According to r2SCAN, Al1 Cr2 Sn1 Ti4 in No. 166 (fixed Ti4Mo2AlSn cell) (remark: doubtful) has a N(E) within ~0.2 eV of EF of 0.475 states/eV per atom.
At the SevenNet-l3i5 (machine-learned potential) level, Co6 Fe1 in No. 63 shows a lowest optical-branch frequency at the BZ center (negative for an imaginary mode) of -46.87 cm-1.
According to rSCAN, Hf1 Si6 Ti5 in No. 47 has a N(E) within ~0.4 eV of EF of 0.542 states/eV per atom.
At the r2SCAN level, N3 Ta1 V2 in No. 187 (fixed TaNb2N3 cell) (remark: doubtful) shows a N(E) within ~0.2 eV of EF of 0.106 states/eV per atom.
According to PET-OMat-S (machine-learned potential), Ga2 In1 Sb4 Ti1 in No. 25 (remark: without LO-TO splitting) has a highest Γ-point phonon frequency of 236 cm-1.
At the PBEsol level, Mn2 Ni5 Pt1 in No. 123 shows a theoretical density of 10.84 g/cc, an average distance from each atom to its closest neighbor of 2.492 Å, a unit-cell edge length a of 3.590 Å, a length of lattice vector c of 7.113 Å and an average Mn-site bond length (12 nearest neighbors) of 2.531 Å.
According to PBE+U, Fe1 Mn1 O8 W2 in No. 12 has a largest atomic spin magnetic moment of 4.620 μB.
At the SevenNet-0 (machine-learned potential) level, Cs2Pb2Br3Cl3 in R-3m (-1% biaxial strain in the (0001) plane) shows a V/N of 40 Å^3/atom.
In experiments on GeS0.25Se0.75 (alloy, Pnma), the band gap is 1.27 eV (nanostructure, diffuse reflectance). At the LDA level, Ge4 S1 Se3 in No. 6 (-1% axial strain in the [001] direction) shows a computed band gap of 0.8 eV.
According to PBE, Ca1 F2 Hf1 O2 in No. 160 (uniaxially strained by -2.4% along [11-20], zero transverse strain) has an elastic strain energy of 4.848 meV atom⁻¹ and a uniaxial stress (+ tensile, − compressive) of -5.353 GPa.
According to PET-OMat-S (machine-learned potential), Ga2 N1 V3 in No. 213 has a V/N of 12 Å^3/atom.
According to LDA, Al1 Bi1 Sb2 Te5 in No. 156 (remark: doubtful) has a N(E) within ~0.2 eV of EF of 0.206 states/eV per atom.
According to rev-vdW-DF2, TiSi3C3Sn in P3m1 has an E_f of 0.0 eV per atom.
According to PBEsol, δ-Ni2Si has a longest Si–neighbour distance in the first coordination sphere of 2.663 Å.
According to PBE, As2 Ga1 In3 P2 in No. 160 has an elastic constant C44 of 26.99 GPa, a Hill-averaged Poisson ratio of 0.269, a Vickers hardness (empirical model) of 4.629 GPa, an aggregate compressional wave velocity VP of 4.451 km s⁻¹, an isotropic aggregate VS of 2.502 km s⁻¹ and an elastic Debye temperature θD of 277.9 K.
At the PBEsol level, ScAu2 in I4/mmm shows a V/N of 18 Å^3/atom.
In the lab, Ba2 Cu3 O7 Y1 (Pmmm) shows a = 3.813, b = 3.881, c = 11.633 Å (diffraction, on the paper's own axes) and a density of 6.383 g/cm³ (theoretical density from x-rays, x-ray density). According to r2SCAN, Ba2 Cu3 O7 Y1 in No. 47 has a unit-cell edge length a of 3.813 Å, a lattice parameter b of 3.882 Å, a length of lattice vector c of 11.62 Å, a theoretical density of 6.429 g/cc, an average distance from each atom to its closest neighbor of 2.078 Å and a minimum first-shell distance around Y of 2.380 Å.
According to revPBE, Ti2TaNbSi8 in Cm (+1% uniaxial strain along [001]) has a computed band gap of 0.0 eV.
At the r2SCAN level, Ge4 Hf1 O16 Si2 Sn1 in No. 8 shows a V/N of 10 Å^3/atom.
At the HSE06 level, Ge1 Si2 Sn1 in No. 160 shows a computed band gap of 0.6 eV.
According to r2SCAN, Cr1 Mn6 O12 Sb1 in No. 12 has a net magnetization of 1.4 μB per atom.
At the HSE06@PBE level, a two-dimensional crystal of Pb1 S1 Se1 Sn1 (ε_biax = +1.5% in plane) (remark: doubtful) shows a valence band maximum below the vacuum level of 3.9 eV.
Experiment gives CdTe (P63mc) a band gap of 1.47 eV (film, UV-Vis absorption). At the B3LYP level, wurtzite CdTe in P63mc (-1.5% uniaxial strain along [0001]) shows a computed band gap of 1.7 eV.
In the lab, Si2 Sr1 (Si2 Sr1 type, P4332) shows a bulk modulus of 50.3 GPa. According to MACE-MPA-0 (machine-learned potential), Si2 Sr1 in No. 166 has a compression modulus of 57 GPa.